Computed values

## Sr2RuFeO6 (C2/m)
DFT (PBEsol) results
remark: doubtful
volume: 12 Å³/atom

## MgPbZn₂Se₂S₂ (Cm)
DFT (PBEsol) results
volume: 23 Å³/atom

## hafnium zirconium platinum telluride (HfZrPtTe₆) (Cm)
rVV10 results
volume: 30 Å³/atom

## titanium niobium nickel silicide (TiNbNiSi₃) (Amm2)
MACE-MPA-0 (machine-learned potential) results
volume: 14 Å³/atom

## intermetallic Al₂Co₅Ni (I4/mmm)
DFT (PBEsol) results
volume: 11 Å³/atom

## intermetallic CoRu₅Sn₆ (C2/m), -2.4% biaxial strain in the (001) plane
HSE06 hybrid DFT results
remark: doubtful
volume: 19 Å³/atom

## Pb₄CdS₄Se (R3m)
DFT (PBEsol) results
volume: 25 Å³/atom

## Sc₄CSeS₂ (Fmmm)
r2SCAN meta-GGA results
volume: 17 Å³/atom

## Ga₅Al₂As₃Sb₄ (R3m)
DFT (PBEsol) results
volume: 26 Å³/atom

## PbMgZn2Te4 (P3m1)
HSE06 hybrid DFT results
volume: 34 Å³/atom

## In₂Al₄N₃As₃ (Cm)
r2SCAN meta-GGA results
volume: 17 Å³/atom

## magnesium zinc antimonide (Mg₂ZnSb₂) (P3m1)
optB88-vdW results
volume: 25 Å³/atom

## intermetallic MoNi₃ (Pmmn), +0.8% biaxial strain in the (001) plane
r2SCAN meta-GGA results
volume: 12 Å³/atom
lab value: unstrained MoNi3 (Pmmn): volume = 11.90 Å³/atom (diffraction)

## BaSi2 (P4332), +1.5% biaxial strain in the (001) plane
r2SCAN meta-GGA results
volume: 26 Å³/atom
lab value: unstrained BaSi2 (P-3m1): volume = 25.20 Å³/atom (diffraction)

## 4H-Ag, +1% uniaxial strain along [11-20]
MACE-MPA-0 (machine-learned potential) results
volume: 18 Å³/atom
lab value: unstrained Ag (P63/mmc): volume = 18.04 Å³/atom (diffraction)

## intermetallic PtPd₂Al (Fmmm), -1% uniaxial strain along [100]
r2SCAN meta-GGA results
volume: 15 Å³/atom

## Ti2IrRh5 (I4/mmm)
DFT (PBEsol) results
volume: 14 Å³/atom

## Sc₄ZnC₂Pb (P6̄m2)
r2SCAN-L results
volume: 18 Å³/atom

## Ge₃Te₄ (R3̄m), at 2 GPa
r2SCAN+rVV10 results
volume: 26 Å³/atom

## indium aluminum telluride (InAlTe₂) (I4/mcm)
r2SCAN meta-GGA results
volume: 32 Å³/atom

## α-O (C2/m), +2% uniaxial strain along [010]
r2SCAN+D3(BJ) results
remark: doubtful: two programs disagree under rVV10
volume: 18 Å³/atom

## niobium tantalum chromium carbide (NbTaCr₂C₄) (R3̄m)
DFT (PBEsol) results
volume: 10 Å³/atom

## lutetium aluminum oxide (Lu₃AlO₆) (Cmc2₁)
MACE-MPA-0 (machine-learned potential) results
volume: 12 Å³/atom

## InAl₅P₂As₄ (P3m1), -0.5% biaxial strain in the (0001) plane
DFT (PBEsol) results
volume: 23 Å³/atom